monoclinic LuAlB2O6 (space group C2/c) was studied in GW (G₀W₀@r2SCAN), where its theoretical E_gap equals 9.28 eV.

tetragonal lithium zinc thiophosphate (space group I-4) was studied in HSE06, where its theoretical E_gap equals 3.69 eV. Experiment gives it a band gap of 3.38 eV (powder, optical gap).

rhombohedral Tl3OI (space group R-3) was studied in HSE06, where its theoretical E_gap equals 1.24 eV.

rhombohedral potassium tricyanomethide (space group R-3c) was studied in r²SCAN, where its theoretical E_gap equals 4.15 eV.